In the lab, unstrained Ti (P63/mmc) shows a band gap of 0 eV (a metal, no gap). Calculations on α-Ti in P63/mmc (-1% uniaxial strain along [0001]) with MS-PBEl yield a calculated band-gap energy of 0.0 eV.
Calculations on MgIn2Se2S2 in P1 with r2SCAN+D3(BJ) (remark: doubtful: it includes the strain energy of another functional's geometry) yield an energy relative to the composition-weighted average of MgIn2Se4 and MgIn2S4 in their I-4 forms of 2.287 meV per atom.